First-principles data

formula	symmetry	case	functional	remark	computed band gap [eV]	measured
orthorhombic Ga2AlAs3 (gallium aluminum arsenide)	Imm2	-1.6% equibiaxial strain in (001)	HSEsol	-	1.75	-
tungsten disulfide	-	sheet	GLLB-SC	-	2.61	-
orthorhombic CuGe2N3	Cmc2_1	-	LAK	doubtful: the gap is so narrow that the bands may be crossed or inverted	0.11	-
monoclinic Ni2PAsS2	P2_1	+2% equibiaxial strain in (001)	PBE	-	0.00	-
orthorhombic BaSrZrHfO6	Pmmm	at 7.5 GPa	PBE0@PBE	-	6.04	-
defect chalcopyrite cadmium aluminum selenide	I-4	-	PBE0@PBE	-	3.68	band gap 3.08 eV (13 K, optical energy gap)
Cu3TeS3Cl	R3m	-0.8% biaxial strain in the (10-10) plane	r2SCAN0	-	2.57	-
cubic ruthenium monosilicide	F-43m	-	rSCAN	-	0.34	RuSi (P213): band gap 0.26 eV (electrical transport)
MgTiS3	Cm	-	HSE06	-	0.81	-
Mo4SSe7	P3m1	+0.5% biaxial strain in the (0001) plane	HSE06@PBE	-	1.02	-
monoclinic PtPd2NiSi4 (platinum palladium nickel silicide)	Pm	+0.75% equibiaxial strain in (001)	PBE	-	0.00	-
hexagonal La2ScAlO6 (lanthanum scandium aluminum oxide)	P-6m2	-	r²SCAN	-	3.69	-
cubic Li-Al compound LiAl2	Fm-3m	-	WC	-	0.00	-
2H-silicon carbide	P6_3mc	under uniaxial strain of -1.5% in the [11-20] direction	GW (G0W0@PBE)	-	2.97	unstrained SiC (2H, P63mc): band gap 3.2 eV
orthorhombic Ga2AlAs2Sb	Imm2	under uniaxial strain of -2.25% in the [100] direction	GW (G0W0@PBE)	-	1.07	-
tetragonal BaSrZr2O6 (barium strontium zirconium oxide)	P4/mmm	-	GW (G0W0@PBE)	-	4.74	-
tetragonal LaBiAl2O6 (lanthanum bismuth aluminum oxide)	P4/nbm	-	PBEsol	-	2.91	-
monoclinic SnPI	Cm	sheared by +2.25% between the [010] and [001] axes	r²SCAN	-	0.54	-
ferrite (iron)	-	+1% equibiaxial strain in (001)	revTPSS	-	0.00	unstrained Fe (Im-3m): band gap 0 eV (a metal, no gap)
In2Ga3AlP6	Cm	+1.6% biaxial strain in the (100) plane	PBEsol	-	1.00	-
SnSiO4	P2	-0.8% biaxial strain in the (100) plane	PBE	-	2.07	-
CdZnS2	R3m	-	PBE+D3(BJ)	-	1.35	-
trigonal Ge7Sn	P3m1	+3% equibiaxial strain in (0001), other strain components zero	r2SCAN+rVV10	-	0.00	Ge7Sn (alloy, Fd-3m): band gap 0.44 eV (film, 295 K, micro-photoluminescence peak of the direct band-edge emission)
tetragonal LaInN2 (lanthanum indium nitride)	P4/mmm	-	WC	-	0.00	-
orthorhombic In2GaPAs2	Immm	at 4 GPa	PBEsol	-	0.00	-
monoclinic MgZnO2 (magnesium zinc oxide)	C2/m	-1.5% equibiaxial strain in (001)	PBE	-	2.28	MgZnO2 (alloy, P63mc): band gap 4.5 eV (film)
orthorhombic NaCuCr2F8 (sodium copper chromium fluoride)	Immm	-	PBE	doubtful: the gap is so narrow that the bands may be crossed or inverted	0.03	-
palladium	-	-2% equibiaxial strain in (001)	PBEsol	-	0.00	unstrained Pd (Fm-3m): band gap 0 eV (a metal, no gap)
zinc aluminate spinel	Fd-3m	under uniaxial strain of +2.25% in the [111] direction	HSE06@PBE	-	5.71	-
tetragonal hafnium silicate	P-4m2	at 5 GPa	MS2	-	2.67	HfSiO4 (amorphous) at ambient pressure: band gap 6.0 eV
monoclinic lead metagermanate	Cm	under uniaxial strain of +1% in the [100] direction	PBEsol	doubtful: the gap is so narrow that the bands may be crossed or inverted	0.09	PbGeO3 (phase not stated): optical gap 3.94 eV (powder, nanostructure, flower-like microstructures of nanorods 100-300 nm wide, optical absorption edge)
rhombohedral InPNi2O6	R3	-	HSEsol	-	3.38	-